DFT results

r2SCAN run on Ti4CoCu (P4/mmm), -0.5% biaxial strain in the (110) plane finished: calculated VBM–CBM gap = 0.00 eV
SevenNet-l3i5 (machine-learned potential) run on TaPtNi2 (P4/mmm) finished: bulk modulus = 224 GPa
rev-vdW-DF2 run on Pb2HgO2Cl2 (C2/m) finished: average volume per atom = 22.0 Å³ per atom
PBEsol+D3(BJ) run on In2GaAl2BAs6 (P1), ordered, space group Cm, 50% unlike pairs (remark: doubtful: it includes the strain energy of another functional's geometry) finished: energy difference ΔE with respect to the Cm arrangement having 30% dissimilar-atom pairs = -2.732 meV atom⁻¹
LDA run on orthorhombic perovskite magnesium titanate (Pnma) (remark: doubtful: it includes the strain energy of another functional's geometry) finished: formation energy from the elements = -3.24 eV/atom [measured: MgTiO3 (R-3): formation enthalpy = -1571.8 kJ/mol (298 K)]
PBEsol run on RbVBr3 (P63/mmc) finished: average volume per atom = 29.4 Å³ per atom [measured: volume = 29.85 Å³/atom (diffraction)]
SCAN run on Nb6GaBi (Pm-3) finished: formation energy from the elements = -0.13 eV/atom
HSE06 run on NbFe2Pd8 (C2/m) (remark: doubtful: it includes the strain energy of another functional's geometry) finished: formation energy from the elements = -0.40 eV/atom
MS-B86bl run on Ta4Fe5Ge (P4/mmm) finished: DOS near EF (about ±0.2 eV) = 0.628 states/eV per atom, spin polarisation near the Fermi level = 49.49 %, highest spin magnetic moment among all atomic sites = 1.395 μB
rigid-ion Morse (force field) run on CsCl-type strontium oxide, under 15 GPa finished: average volume per atom = 13.2 Å³ per atom [measured: SrO (Fm-3m) at ambient pressure: volume = 17.18 Å³/atom (diffraction)]
WC run on rock salt gallium arsenide (Fm-3m) finished: formation energy from the elements = -0.04 eV/atom [measured: GaAs (F-43m): formation enthalpy = -71 kJ/mol (298 K)]
AM05 run on MgNbRh2 (Fm-3m) finished: average volume per atom = 15.1 Å³ per atom